When ordered Hf₀.₂₅Ti₀.₇₅GaSb (I4mm) is calculated with r²SCAN+rVV10, the V/N is 19.5 Å3/atom.
We ran PBEsol on In3GaN4 (P-43m) and found that its V/N is 14.4 Å3/atom.
We ran r²SCAN-L on RuSi (F-43m) and found that its V/N is 18.7 Å3/atom.
When K₂PF₅ (I4mm) is calculated with mBEEF, the V/N is 16.6 Å3/atom.
We ran MS1 on SrPbS₂ (P4/mmm) and found that its V/N is 27.3 Å3/atom.
We ran SG4 on BaScAgTe3 (Cmcm) and found that its V/N is 29.0 Å3/atom.
When CsSiO₆I (P312) is calculated with SevenNet-0 (machine-learned potential), the V/N is 16.4 Å3/atom.
We ran GFN1-xTB (tight binding) on ordered Si₀.₁Ge₀.₉ (I-4m2) and found that its V/N is 24.1 Å3/atom.
We ran r2SCAN on pyrochlore Lu₂V₂O₇ and found that its V/N is 11.0 Å3/atom.
We ran PET-OMAD-S (machine-learned potential) on ordered Cs₀.₂Rb₀.₈I (Immm) and found that its V/N is 50.0 Å3/atom.
We ran r²SCAN+rVV10 on HfAgNiCu (Pmmm) and found that its V/N is 14.8 Å3/atom.
When β-As2Te3 (R-3m) is calculated with HSE06+D3(BJ), the V/N is 26.0 Å3/atom. Experimentally, As2Te3 (C2/m) has a volume of 28.47 Å³/atom (diffraction).
We ran HSE06 on EuGe2-type BaSi₂ ((0001)-plane biaxial strain: +0.75%) and found that its V/N is 25.7 Å3/atom. In experiments on unstrained BaSi2 (P-3m1), the volume is 25.20 Å³/atom (diffraction).
We ran PBEsol on ZnS (P4₂/mnm) and found that its V/N is 20.2 Å3/atom. Experimentally, ZnS (16-layer polytype, P63mc) has a volume of 19.78 Å³/atom (diffraction).
We ran CAM-B3LYP on ordered Hg₀.₂Zn₀.₈S₀.₂Se₀.₈ (R3m) ((10-10)-plane biaxial strain: +1%) and found that its V/N is 24.0 Å3/atom.
We ran PBEsol on YWN₃ (R3c) (uniaxially strained by -2% along [11-20]) and found that its V/N is 11.9 Å3/atom.
We ran HSE06 on BaLaTi₂O₆ (P4/mmm) and found that its V/N is 12.3 Å3/atom.
When BaMg₂Ge₂ (I4/mmm) is calculated with r²SCAN+SOC, the V/N is 24.7 Å3/atom. When it is measured, the volume is 24.71 Å³/atom (diffraction).
We ran r²SCAN+rVV10 on Sc2InS (R-3m) and found that its V/N is 20.7 Å3/atom.
We ran rev-vdW-DF2 on NbTe2H (R3m) and found that its V/N is 20.5 Å3/atom.
We ran MS-B86bl on body-centered cubic Ta ((111)-plane biaxial strain: -1%) and found that its V/N is 17.6 Å3/atom. As measured, unstrained Ta (Im-3m) has a volume of 18.06 Å³/atom (diffraction).
When NaYO₂ (P6₃/mmc) is calculated with MACE-MPA-0 (machine-learned potential), the V/N is 14.6 Å3/atom. Experiment gives NaYO2 (C2/c) a volume of 13.62 Å³/atom (diffraction).
When V₂B₃ (Cmcm) (uniaxially strained by +1% along [100]) is calculated with r²SCAN+rVV10, the V/N is 8.2 Å3/atom. As measured, unstrained V2B3 (Cmcm) has a volume of 8.41 Å³/atom (diffraction).
We ran PBEsol on B19 AuCd (Pmma) and found that its V/N is 18.2 Å3/atom. Measurements on it find a volume of 18.27 Å³/atom (diffraction).
We ran r2SCAN on CdY₃C (Pm-3m) and found that its V/N is 24.0 Å3/atom.
We ran SevenNet-0 (machine-learned potential) on BaLaAu₂Sn₂ (P-3m1) (uniaxially strained by +1.5% along [0001]) and found that its V/N is 29.6 Å3/atom.
We ran MACE-MPA-0 (machine-learned potential) on B₃GaN₄ (P3m1) and found that its V/N is 7.1 Å3/atom.
We ran SCAN+rVV10 on half-Heusler TiPtGe and found that its V/N is 17.1 Å3/atom.
We ran AM05 on ordered Al₀.₅Ga₀.₅N (P3m1) (1/1 superlattice) and found that its V/N is 10.9 Å3/atom.
We ran PET-MAD-S 1.6+D3(BJ) (machine-learned potential) on AgAuBr₂Cl₂ (P-1) ((001)-plane biaxial strain: -1.5%) and found that its V/N is 25.6 Å3/atom.
When MoIr (P4/mmm) is calculated with r²SCAN+rVV10, the V/N is 14.7 Å3/atom. As measured, MoIr (Pmma) has a volume of 14.64 Å³/atom (diffraction).
We ran MACE-MPA-0 (machine-learned potential) on Mg₇S₂Se₃Te₂ (R3m) and found that its V/N is 28.0 Å3/atom.